1. monoclinic ordered Ga₀.₅Al₀.₅P (space group Cm): GGA-PBE hole mass (harmonic mean over directions) 0.334 m_e
2. monoclinic SbNb₂AsO₁₀ (space group Pm), (001) plane strained biaxially by +1.2%: GGA-PBE density of states within about 0.4 eV of the Fermi level 0.114 states/eV per atom, energy relative to the unstrained cell 3.151 meV/atom, mean in-plane stress, positive in tension 3.444 GPa
3. CoNi4Si10 (space group R-3m): MACE-MPA-0 (machine-learned potential) shear modulus (Hill average) 55.78 GPa, Young's modulus (Hill average) 151.1 GPa, elastic constant C11 255.5 GPa, elastic constant C12 136.9 GPa, elastic constant C13 127.9 GPa, elastic constant C33 265.7 GPa
4. galena (lead sulfide): revPBE longitudinal speed of sound in a polycrystal 3.495 km/s, transverse speed of sound in a polycrystal 2.008 km/s, elastic Debye temperature 219.4 K; vs observed: longitudinal speed of sound 3460 m/s (NaCl type), transverse speed of sound 1910 m/s (NaCl type), Debye temperature 227 K (cubic, single crystal)
5. orthorhombic LiSe₂NbO₇ (space group Cmcm): vdW-DF-cx formation energy -1.53 eV per atom
6. triclinic In₄NPAs₂ (space group P1), P1 configuration, 58% heteroatomic pairs: r2SCAN+D3(BJ)-ATM (remark: doubtful: it includes the strain energy of another functional's geometry) formation energy -0.19 eV per atom
7. hexagonal PrRu₃B₂ (space group P6/mmm), (0001) plane strained biaxially by -2%: SevenNet-0 (machine-learned potential) energy relative to the unstrained cell 11.43 meV/atom, mean in-plane stress, positive in tension -6.783 GPa
8. trigonal Sn₄Si₄C₅Ge₃ (space group P3m1), 3 GPa: rev-vdW-DF2 lattice constant a 3.410 Å, lattice constant c 26.56 Å, density 5.372 g/cm³, mean distance to the nearest neighbour 2.088 Å, shortest distance from Ge to its first shell of neighbours 2.267 Å, longest distance from Ge to its first shell of neighbours 2.712 Å
9. orthorhombic ordered PtGe₀.₂₅Si₀.₇₅ (space group Pmc2₁): PET-OMAD-S (machine-learned potential) lowest optical phonon at the zone centre (negative if imaginary) 13.82 cm⁻¹
10. Sc2CS (space group R3m): PET-MAD-S 1.6 (machine-learned potential) bulk modulus 79 GPa
11. rhombohedral NaInClI (space group R3m), 2 GPa: r2SCANh calculated band gap 2.88 eV
12. zinc-blende tantalum carbide: GGA-PBEsol bulk modulus 236 GPa; vs observed: TaC (Fm-3m): bulk modulus 330 GPa (298 K, isothermal)
13. trigonal LaYO₃ (lanthanum yttrium oxide) (space group P3m1): MACE-MPA-0 (machine-learned potential) volume 15.3 Å³ per atom
14. tetragonal ordered In₀.₅Ga₀.₅N (space group P-4m2), +3.6% [110]/[001] shear strain: GW (G0W0@PBE) calculated band gap 0.85 eV; vs observed: In0.5Ga0.5N (alloy, wurtzite, P63mc): band gap 1.75 eV (film, 295 K, optical absorption)
15. FeCo2Ni (space group Cmmm), -1.5% biaxial strain in the (001) plane: DFT-LDA magnetic moment 1.66 μB per atom
16. trigonal CdGeN₂ (cadmium germanium nitride) (space group P3m1), biaxially strained by +3% in the (10-10) plane, cell otherwise fixed: GGA-PBEsol mean distance to the nearest neighbour 1.945 Å, shortest distance from Cd to its first shell of neighbours 2.194 Å, longest distance from Cd to its first shell of neighbours 2.366 Å
17. tetragonal MnFe₃ (space group P4/mmm): GGA-PBE volume 11.3 Å³ per atom
18. GeSSe (space group C2), C2 order: PET-OMAD-S (machine-learned potential) shear modulus (Hill average) 11.12 GPa, Young's modulus (Hill average) 27.47 GPa, highest zone-centre vibration of the computed cell 379.4 cm⁻¹, energy relative to the I212121 order 2.054 meV/atom, Poisson's ratio (Hill average) 0.235, longitudinal speed of sound in a polycrystal 2.816 km/s
19. hexagonal BaTaO₃ (space group P6₃/mmc): SevenNet-l3i5 (machine-learned potential) formation energy -2.78 eV per atom
20. trigonal Mg₃SSe₂ (space group P3m1): DFT-LDA hole mass (harmonic mean over directions) 0.525 m_e
21. K2Ca2AsSb (space group P4mm): GGA-PBE density 2.676 g/cm³, mean distance to the nearest neighbour 3.174 Å, lattice constant a 5.230 Å, lattice constant c 8.055 Å, mean distance from the K site to its first shell of neighbours 3.773 Å
22. trigonal SnSi₅Ge₆ (space group P3m1), (0001) plane strained biaxially by +3%: GGA-PBEsol volume 23.5 Å³ per atom
23. CuAu-ordered copper indium telluride (space group P-4m2): GGA-PBE shear modulus (Hill average) 18.98 GPa, Young's modulus (Hill average) 49.60 GPa, energy relative to the P3m1 structure -51.50 meV/atom; vs observed: CuInTe2 (chalcopyrite, I-42d): Young's modulus 64 GPa (ultrasound)
24. cubic zirconium nitride: GGA-PBE lattice constant a 4.594 Å, density 7.207 g/cm³, mean distance to the nearest neighbour 2.297 Å; vs observed: a = 4.56 Å (NaCl type), density 7.3 g/cm³ (rocksalt, X-ray density)